We ran GGA-PBEsol on KLaHfNbO6 (F-43m) (at 2.5 GPa) and found that its calculated VBM–CBM gap is 0.00 eV.
Experiment gives BiI (C2/m) a = 14.251, b = 4.43, c = 19.976 Å (single crystal, 300 K, single-crystal X-ray diffraction, on the paper's own axes). When β-BiI (C2/m) (+1% uniaxial strain along [100]) is calculated with r2SCAN+D3(BJ), the unit-cell edge length a is 14.99 angstrom, the cell length b is 4.363 angstrom, the c-axis lattice parameter is 10.61 angstrom, the D_calc is 6.794 g/cc, the average nearest-neighbor distance ⟨d_NN⟩ is 3.082 angstrom and the distance from iodine to the closest atom in its first coordination shell is 3.111 angstrom.
In experiments on unstrained SrTiO3 (Pm-3m), the volume is 11.85 Å³/atom (diffraction). When SrTiO3 (Imma) (-1% uniaxial strain along [100]) is calculated with rigid-ion Morse (force field) (remark: doubtful), the cell volume per atom is 12.0 Å^3/atom.
When the iridium molybdenum oxide IrMoO5 (Amm2) ((001)-plane biaxial strain: -1.6%) is calculated with PET-OMat-S (machine-learned potential), the cell volume per atom is 13.0 Å^3/atom.